DFT results

Compound & Space group & Case & Theory & Remark & Result & experiment \\
\hline
Ag$_2$CaSiO$_4$ & No. 121 & - & DFT (PBEsol) & - & volume per atom 13.2 Å^3/atom & - \\
Ba$_3$Ti$_2$PbO$_9$ & No. 38 & - & DFT (r2SCAN) & - & theoretical direct gap E$_g$,dir 2.065 eV & - \\
CsCdI2Br & Pmmm & +2.4% uniaxial strain along [010], other dimensions held & DFT (PBEsol) & - & E(ε) − E(0) 2.866 meV per atom; stress along the uniaxial loading direction (positive for tension) 1.061 GPa & - \\
NiIn$_2$ & No. 164 & - & DFT (PBEsol) & - & formation energy 0.06 eV atom⁻¹ & - \\
tetragonal LaVO$_4$ & No. 141 & +2% biaxial strain in the (100) plane & PET-OMat-S (machine-learned potential) & - & E(ε) − E(0) 9.310 meV per atom; average in-plane normal stress (+ tensile, − compressive) 4.552 GPa & - \\
Ca$_4$Mn$_6$O$_{13}$ & No. 42 & - & PBE+U & - & lattice parameter a 12.42 Å; lattice parameter b 12.42 Å; c 8.764 Å & - \\
MgZn$_5$O$_6$ & No. 156 & - & HSE06@PBE & - & theoretical direct gap E$_g$,dir 2.808 eV & - \\
ordered PbSnSeTe$_{0.5}$S$_{0.5}$ & No. 123 & - & DFT (PBEsol) & doubtful: the gap is so narrow that the bands may be crossed or inverted & theoretical direct gap E$_g$,dir 0.084 eV & - \\
21R-SiC & - & +1% uniaxial strain along [0001], other dimensions held & DFT (LDA) & - & theoretical energy band gap 1.85 eV & unstrained SiC (21R, R3m): band gap 2.86 eV (4.2 K, indirect, exciton gap (exciton binding energy not added)) \\
Ga$_3$PAs$_2$ & No. 156 & - & DFT (PBE) & - & bulk elastic modulus 65 GPa & - \\
zinc-blende CuO & - & - & DFT (PBEsol) & - & density of electronic states g(E) within roughly 0.2 eV on either side of the Fermi level 1.144 states/eV per atom; average Fermi velocity 2.836 10⁵ m/s; G$_{VRH}$ 18.81 GPa; polycrystalline Young's modulus (Hill) 54.27 GPa; elastic modulus C$_{11}$ 168.0 GPa; elastic modulus C$_{12}$ 153.8 GPa & CuO (C2/c): shear modulus 47 GPa (polycrystal, measured elastic data extrapolated to full density), Young's modulus 125 GPa (polycrystal, measured elastic data extrapolated to full density) \\
Cd2Ga3Al3 & P-4m2 & - & WC & doubtful: it includes the strain energy of another functional's geometry & formation energy 0.09 eV atom⁻¹ & - \\